At the TASK level, GeSi7C8 (space group P-4m2) (on the lattice of SnSi7C8) shows a theoretical band gap of 1.99 eV.

According to SCAN+rVV10, Zr4AlGe (space group I422) has a mean atomic volume of 20.2 Å3/atom.

At the PBEsol level, orthorhombic Ca₄RuIr₃Ga₂Si₂ (space group Fmm2) shows a B0 of 72 GPa.

Experimentally, unstrained InSe (P63/mmc) has a highest zone-centre phonon of 227 cm⁻¹ (micro-Raman at room temperature). At the rVV10 level, β-indium(II) selenide (under uniaxial strain of +1% in the [112̄0] direction, other dimensions fixed) (remark: without LO-TO splitting) shows a highest optical phonon frequency at Γ of 209 cm^-1.

According to MACE-MPA-0+D3(BJ) (machine-learned potential), La2NbAsO8 (space group I-4m2) has a formation energy per atom of -2.91 eV atom⁻¹.

According to PET-OMat-S (machine-learned potential), cubic HgAl₂ (space group Fm3̄m) has a lowest optical phonon frequency at Γ (imaginary shown as negative) of 195.2 cm^-1.

According to evGW@r2SCAN, orthorhombic Be₂CdSSe₂ (space group Cmc2₁) has a theoretical band gap of 4.34 eV.

According to HSE06, tetragonal ZrPdIn₅ (space group P4/mmm) has a theoretical band gap of 0.00 eV.

At the HSE06+D3 level, rhombohedral zinc thioindate (space group R3m) (under biaxial strain of +0.5% in the (0001) plane) shows a lowest optical phonon frequency at Γ (imaginary shown as negative) of 35.40 cm^-1.

According to LDA, monoclinic Sc₃In₂AlN₆ (space group P2/m) has a mean atomic volume of 10.9 Å3/atom.

In experiments on CdAl2O4 (Fd-3m), the formation enthalpy is -1917 kJ/mol (298 K, Kubaschewski's thermochemical tables). At the r2SCAN+D3(BJ) level, spinel cadmium aluminum oxide (space group Fd3̄m) shows a formation energy per atom of -2.73 eV atom⁻¹.

According to r2SCAN+D3(BJ), cubic Cd₆HfO₈ (space group Fm3̄m) has an electron effective mass of 0.20 mₑ.